[HSE06+D3] RuO4 (I-42m): atomic volume = 16.7 Å3/atom
[r2SCAN meta-GGA] MgCu₂SiTe₄ (I4̄2m) (remark: without LO-TO splitting): ω_max(Γ) = 354 1/cm
[r2SCAN meta-GGA] TlAlPAs (Cc): formation enthalpy = -0.28 eV atom⁻¹
[SCAN] Ti₃NbC₂N₂ (P4mm): formation enthalpy = -1.41 eV atom⁻¹
[rVV10] Ag2BrICl2 (P1): polycrystalline longitudinal elastic wave velocity vl = 2.535 km/s, polycrystalline transverse sound velocity = 1.168 km/s, Debye temperature from elastic wave velocities = 129.0 K
[HSE06 hybrid DFT] ordered Cd₀.₂₅Hg₀.₂₅Zn₀.₅S (R3m), -4.5% uniaxial strain along [11-20]: average transverse strain = 1.395 %
[HSEsol] YPtAs (P6̄m2): calculated energy band gap = 0.00 eV
[TASK] KF3 (R-3m) (remark: doubtful): harmonic average of the effective mass of holes over crystal directions = 8.601 m_0
[rVV10] Li₂ReBr₄Cl₂ (P1̄) (remark: not the ground state): formation enthalpy = -1.21 eV atom⁻¹
[HSE06 hybrid DFT] BeZnHgTe3 (Cc): lowest ω_opt(Γ) (< 0 if imaginary) = 34.33 1/cm
[r2SCAN+rVV10] TaMn₃S₈ (R3̄m): volumetric mass density = 4.334 g/cm^3, mean nearest-neighbour (NN) spacing = 2.376 Å, unit cell dimension a = 6.783 Å, c = 17.37 Å, mean nearest-neighbour (NN) distance of manganese for a coordination number of 6 = 2.372 Å, mean nearest-neighbour (NN) distance of tantalum for a coordination number of 6 = 2.436 Å
[HSE06 hybrid DFT] NbVW (I4mm): atomic volume = 15.5 Å3/atom
[HISS] Ca₄Au (Pm3̄m): lowest ω_opt(Γ) (< 0 if imaginary) = 44.08 1/cm
[modified Tersoff (force field)] Si (Ia-3), +1.5% uniaxial strain along [001] (remark: without LO-TO splitting): ω_max(Γ) = 516 1/cm; vs observed: unstrained Si (Fd-3m): highest zone-centre phonon = 520 cm⁻¹ (Raman scattering)
[PET-OMat-S (machine-learned potential)] BeHg₃SeTe₃ (R3m): atomic volume = 31.7 Å3/atom
[HSE06 hybrid DFT] carborundum (P4̄m2): calculated energy band gap = 0.00 eV; vs observed: SiC (4H, P63mc): band gap = 3.25 eV (indirect)
[PET-OMAD-S (machine-learned potential)] SrCaAuSb (F4̄3m), +1.5% uniaxial strain along [100]: atomic volume = 27.3 Å3/atom
[SCAN] Ta₆As₅P (P6̄2m): atomic volume = 16.8 Å3/atom
[DFT-LDA] Rb2ZnCl4 (I4/mmm): atomic volume = 25.8 Å3/atom; vs observed: Rb2ZnCl4 (Pnma): volume = 30.21 Å³/atom (diffraction)
[DFT (PBEsol)] CrPt₂ (Immm) (remark: not the ground state; doubtful): lowest ω_opt(Γ) (< 0 if imaginary) = 110.9 1/cm
[r2SCAN meta-GGA] ordered In₀.₈Al₀.₂N (I4̄m2): unit cell dimension a = 3.434 Å, c = 24.45 Å, volumetric mass density = 6.405 g/cm^3, mean nearest-neighbour (NN) spacing = 2.090 Å
[PET-MAD-S 1.6 (machine-learned potential)] Ra₂ZrSnO₆ (Fm3̄m): lowest ω_opt(Γ) (< 0 if imaginary) = 106.3 1/cm
[SevenNet-l3i5 (machine-learned potential)] Cr₃Ru (Immm): formation enthalpy = 0.04 eV atom⁻¹
[vdW-DF3-opt1] YPdGe₂ (R3̄m): calculated energy band gap = 0.00 eV
[DFT (PBEsol)] ordered Hf₀.₇₅Ti₀.₂₅Ir (Imm2): bulk elastic modulus = 218 GPa
[SCAN] Sc₃SnO (Pm3̄m): formation enthalpy = -1.66 eV atom⁻¹
[HSE06 hybrid DFT] MnFeSe₂ (P4̄m2): calculated energy band gap = 0.00 eV
[DFT-LDA] Ti2Pt2GeSi (R3m), -1% biaxial strain in the (0001) plane: calculated minimum direct band gap = 1.155 eV
[rVV10] NbOFBr₂ (C2): harmonic average of the effective mass of holes over crystal directions = 1.664 m_0, G_Hill = 9.67 GPa, polycrystalline Young's modulus (Hill) = 24.67 GPa, ν_VRH = 0.275
[PET-OMat-S (machine-learned potential)] LaAuS2 (Pnnm) (remark: without LO-TO splitting): ω_max(Γ) = 330 1/cm
[r2SCAN meta-GGA] Ge5SSe2Te2 (R3m): unit cell dimension a = 4.003 Å, c = 53.70 Å, volumetric mass density = 5.402 g/cm^3, mean nearest-neighbour (NN) spacing = 2.682 Å
[HSE06 hybrid DFT] ordered In₀.₂₅Ga₀.₂₅Al₀.₅N (C2/m), at 8 GPa: unit cell dimension a = 9.882 Å, b-axis length = 2.961 Å, c = 5.161 Å, volumetric mass density = 6.576 g/cm^3, mean nearest-neighbour (NN) spacing = 2.033 Å, distance from nitrogen to the closest atom in its first coordination shell = 1.990 Å